DFT results

r²SCAN predicts that a 2D form of bismuth tellurochloride (P6_3mc) (3-layer slab) has a calculated band gap of 0.44 eV. When BiTeCl (P63mc) is measured, the band gap is 0.77 eV (an absorption edge that doping may raise slightly, at 5 K, by infrared transmission, on thin flakes).